Calculated properties

According to PBEsol, AlCu3 (Pmmm) (on the lattice of NiCu3) has an electron-phonon coupling strength λ of 0.210 and an electronic MFP λ_e (T = 300 K) of 24.66 nm. According to rev-vdW-DF2, L12 Ag3In (at p = 5 GPa) has an average v_F of 12.71 10⁵ m/s. At the PET-OMat-S (machine-learned potential) level, rosiaite (PbSb2O6) (at p = 12 GPa) shows a volume of 13.6 A^3/atom. Experiment gives PbSb2O6 (P-31m) at ambient pressure a volume of 14.54 Å³/atom (diffraction). At the optB88-vdW level, AgCuAl (P3m1) shows an electronic DOS in a window of about ±0.2 eV centered on the Fermi energy of 0.310 states/eV per atom and an average v_F of 9.448 10⁵ m/s.